Simulation summary

1. Ba2P [R-3m]: r2SCAN+rVV10 formation energy -1.03 eV/atom
2. NaCa12Sn4SbTe18 [P4mm]: r²SCAN formation energy -1.38 eV/atom
3. CsNa3Li12Ge4O16 [I4/m]: r²SCAN formation energy -2.08 eV/atom
4. ThAl2 [I4_1/amd]: r²SCAN formation energy -0.50 eV/atom; vs measured: ThAl2 (P6/mmm): formation enthalpy -140 kJ/mol (298 K, direct synthesis calorimetry)